Computed values

As measured, SiO2 (P42/mnm) has an optical gap of 8.75 eV (single crystal, 290 K, optical absorption threshold). PBE0@PBE gives stishovite (SiO2) a calculated smallest direct gap of 7.905 eV. HSE06@PBE predicts that Li2TaNbO6 [Amm2] has a calculated smallest direct gap of 5.459 eV.